Cu3Ni3Pt [R3m]
functional: SevenNet-l3i5 (machine-learned potential)
remark: without LO-TO splitting
highest zone-center phonon frequency: 272 cm⁻¹

AuSn [Pm-3m]
functional: LDA
volume: 20.6 Å³ per atom
experiment: AuSn (P63/mmc): volume = 22.35 Å³/atom (diffraction)

Ag2O2Pd [Immm]
functional: r2SCAN
remark: without LO-TO splitting
highest zone-center phonon frequency: 474 cm⁻¹

N2NbTi [R-3m]
functional: PBEsol
volume: 9.9 Å³ per atom

BrCN [R3m]
functional: r2SCAN+D3(BJ)
volume: 21.7 Å³ per atom

Sb2AlP2As [I4/mmm]
functional: r2SCAN
shear modulus (Hill average): 57.83 GPa
Young's modulus (Hill average): 141.2 GPa
elastic constant C11: 162.3 GPa
elastic constant C12: 75.06 GPa
elastic constant C13: 19.54 GPa
elastic constant C33: 207.6 GPa

Co2FeNi4Pt [Pmmm]
functional: HSE06
net magnetic moment: 1.41 μB per atom

CGeSi [P-3m1]
functional: HSE06
formation energy: 1.34 eV per atom